First-principles data

1. CuBS2 (space group I-42d), Ta substituting for Cu, 1 in 8: DD-r²SCANH calculated largest E_g near the Fermi energy 1.256 eV, calculated energy gap between occupied and unoccupied states 0.821 eV; vs observed: CuBS2 (I-42d): optical gap 3.61 eV (at an unstated temperature, by diffuse reflectance, on a powder)
2. rhombohedral SrCaNF (space group R3m, rhombohedral), chlorine dopant on a fluorine site, 1 in 13: HISS calculated largest E_g near the Fermi energy 3.330 eV, calculated energy gap between occupied and unoccupied states 3.330 eV